crystal, space group, system, theory, result, lab value
SrNi2O3, Cmmm, -, PET-OMat-S (machine-learned potential), lowest optical phonon at the zone centre (negative if imaginary) 100.4 cm⁻¹, -
ordered W0.75Mo0.25Ge0.5Si1.5, Pm, uniaxially strained by +1% along [010], r²SCAN, "density of states within about 0.4 eV of the Fermi level 0.123 states/eV per atom; energy relative to the unstrained cell 1.716 meV/atom; uniaxial stress, positive in tension 4.164 GPa", -
Sc2FeGaC, P4/mmm, -, PBEsol+DMFT, largest lasting moment of a d shell in the paramagnet 0.489 μB; largest instantaneous moment of a d shell 1.841 μB; mass enhancement of the quasiparticles 1.397, -
Hf2ZrSiS8, P-42m, -, GAM, energy of formation -0.75 eV per atom, -
Nb4Mo3Co2, P-3m1, -, PET-OMat-S (machine-learned potential), bulk modulus 191 GPa, -
VO2, Cmcm, +0.75% biaxial strain in the (001) plane, GGA-PBEsol, volume 11.6 Å³ per atom, unstrained VO2 (P21/c): volume 9.79 Å³/atom (diffraction)
LaZrC2, R-3m, -, RPA@r²SCAN, energy of formation -0.24 eV per atom, -
Nb2Co2GaSb, I-42d, -, r²SCAN, hole mass (harmonic mean over directions) 0.564 m_e, -